r2SCAN+D3(BJ) gives tetraphosphorus pentasulfide (P4S5) (P2_1/m, no. 11) a volume per atom of 22.7 Å³/atom. Experimentally, it has a volume of 23.20 Å³/atom (diffraction).
PBE predicts that Al2PAs (P-4m2, no. 115) has a volume per atom of 22.2 Å³/atom.
rVV10 gives SnGeTe4 (P-3m1, no. 164) a volume per atom of 31.2 Å³/atom.
PBEsol predicts that wurtzite MgSe (P63mc) has a volume per atom of 26.1 Å³/atom.
PET-OMAD-S (machine-learned potential) gives B4AsPN2 (P-42m, no. 111) a volume per atom of 9.1 Å³/atom.
SevenNet-l3i5 (machine-learned potential) gives titanium orthosilicate (TiSiO4) (P2/c, no. 13) (at 8 GPa) a volume per atom of 9.7 Å³/atom.
PET-OMat-S (machine-learned potential) gives tetragonal SrHfO3 (I4/mcm) a volume per atom of 13.9 Å³/atom.
PET-OMat-S (machine-learned potential) gives Cr3Pb (Pm-3n) a volume per atom of 14.1 Å³/atom.
PBE gives B2NP (R3m, no. 160) a volume per atom of 8.9 Å³/atom.
MACE-MPA-0 (machine-learned potential) gives NiPdRu6Si4 (Pm, no. 6) (-1.5% (001) biaxial strain) a volume per atom of 12.9 Å³/atom.
LDA gives Hf2SnSiO8 (I-4m2) (-1.5% biaxial strain in the (001) plane) a volume per atom of 11.4 Å³/atom.
MACE-MPA-0 (machine-learned potential) predicts that TaAlCo6 (P-6m2) has a volume per atom of 11.9 Å³/atom.